{"compound": "Na₄Pt₄Cu₃Ag", "space_group": "#12", "method": "DFT (r2SCAN)", "V/N [Å³/atom]": 16.9}
{"compound": "Ba5BiO7", "space_group": "C2/m", "method": "r²SCAN+rVV10", "V/N [Å³/atom]": 20.4}
{"compound": "Li₂V₄O₁₁", "space_group": "#12", "method": "r²SCAN+U+rVV10", "V/N [Å³/atom]": 15.0}
{"compound": "SbB3O6", "space_group": "R32", "method": "hybrid DFT (HSE06)", "V/N [Å³/atom]": 14.3}
{"compound": "CrHf₂N₄", "space_group": "#160", "method": "DFT (r2SCAN)", "V/N [Å³/atom]": 11.5}
{"compound": "TiCl₃F", "space_group": "#88", "method": "DFT (r2SCAN)", "V/N [Å³/atom]": 25.0}
{"compound": "Ca3SnO", "space_group": "P63/mmc", "observed": "Ca3SnO (Pm-3m): volume = 22.59 Å³/atom (diffraction)", "method": "DFT (r2SCAN)", "V/N [Å³/atom]": 22.7}
{"compound": "PbTiGe4O12", "space_group": "P-31m", "method": "r²SCAN+rVV10", "V/N [Å³/atom]": 10.1}
{"compound": "ordered Ge₀.₂₅Si₀.₇₅O₂", "space_group": "#154", "method": "DFT (r2SCAN)", "V/N [Å³/atom]": 12.8}
{"compound": "Tb₂Ni₂O₇", "space_group": "#227", "method": "DFT (r2SCAN)", "V/N [Å³/atom]": 10.8}
{"compound": "SrMgS₂", "space_group": "#166", "method": "r²SCAN+rVV10", "V/N [Å³/atom]": 22.1}
{"compound": "Zr₅In₄C₄", "space_group": "#164", "method": "DFT (r2SCAN)", "V/N [Å³/atom]": 17.9}